{"formula": "tetragonal diruthenium trisilicide", "lab value": "band gap 0.44 eV (high-temperature, thermal gap)", "xc": "GW (G₀W₀@r2SCAN)", "theoretical Eg [eV]": 0.78}
{"formula": "CeCrGe3", "sg": "P6_3/mmc, #194", "lab value": "band gap 0 eV (a metal, no gap)", "xc": "DFT-r2SCAN", "theoretical Eg [eV]": 0.00}
{"formula": "ZrPdSn", "sg": "F-43m", "xc": "r2SCANh", "theoretical Eg [eV]": 0.89}
{"formula": "bismuthinite (Bi2S3)", "sg": "Pnma", "lab value": "band gap 1.3 eV (direct)", "xc": "DFT-HSE06", "theoretical Eg [eV]": 1.98}
{"formula": "calcite-type aluminium orthoborate", "xc": "DFT-HSE06", "theoretical Eg [eV]": 7.94}
{"formula": "F2In2O5Sr3", "sg": "I4/mmm, #139", "xc": "DFT-HSE06", "theoretical Eg [eV]": 3.22}
{"formula": "O7Sr3Zr2", "sg": "Ccce, #68", "xc": "DD-r2SCANH with spin-orbit coupling", "theoretical Eg [eV]": 6.57}
{"formula": "Al4O15Sr6Y2", "sg": "P2/c, #13", "xc": "DFT-HSE06", "theoretical Eg [eV]": 5.82}
{"formula": "perovskite erbium manganite", "lab value": "ErMnO3 (P63cm): optical gap 1.35 eV (powder, absorption edge)", "xc": "DFT-HSE06", "remark": "4f levels left out", "theoretical Eg [eV]": 2.72}
{"formula": "NbFeB", "sg": "Cmcm", "xc": "DFT-r2SCAN", "theoretical Eg [eV]": 0.00}
{"formula": "Na2Sn2Se3", "sg": "I213", "xc": "r2SCAN+rVV10", "theoretical Eg [eV]": 1.07}
{"formula": "bismuth(III) chloride", "sg": "R3m, #160", "xc": "DFT-HSE06", "theoretical Eg [eV]": 4.62}
{"formula": "Ba3O7Sr4", "sg": "C2/m, #12", "xc": "DFT-HSE06", "theoretical Eg [eV]": 4.07}
{"formula": "STe2Zn3", "sg": "Cc, #9", "xc": "r2SCAN+rVV10", "theoretical Eg [eV]": 1.82}
{"formula": "BaCaMgP2", "sg": "Cmc2_1, #36", "xc": "DFT-HSE06", "theoretical Eg [eV]": 1.42}
{"formula": "BaCuSb", "sg": "P6_3/mmc, #194", "xc": "r2SCAN+rVV10", "remark": "without spin-orbit coupling", "theoretical Eg [eV]": 0.00}
{"formula": "As2Mg2Zn", "sg": "P2_1/m, #11", "xc": "DFT-HSE06", "theoretical Eg [eV]": 1.13}
{"formula": "Ag2MgSe4Sn", "sg": "I-42m, #121", "xc": "r2SCAN+rVV10", "theoretical Eg [eV]": 0.44}
{"formula": "holmium nickel oxide perovskite", "sg": "Pnma, #62", "xc": "DFT-r2SCAN", "remark": "4f levels left out", "theoretical Eg [eV]": 0.00}
{"formula": "Ca4N2S", "sg": "Cmcm, #63", "xc": "DD-RSH-CAM", "theoretical Eg [eV]": 2.30}
{"formula": "Al2SeS2", "sg": "Cc", "xc": "DFT-HSE06", "theoretical Eg [eV]": 3.16}
{"formula": "I2S3Tl8", "sg": "C2/m, #12", "xc": "GW (G₀W₀@r2SCAN)", "theoretical Eg [eV]": 1.74}
{"formula": "Bi2O6Sr", "sg": "P-31m, #162", "lab value": "optical gap 2.0 eV (diffuse reflectance)", "xc": "G0W0 with spin-orbit coupling", "theoretical Eg [eV]": 3.15}
{"formula": "As2CaRu2", "sg": "I4/mmm, #139", "xc": "r2SCAN+rVV10", "theoretical Eg [eV]": 0.00}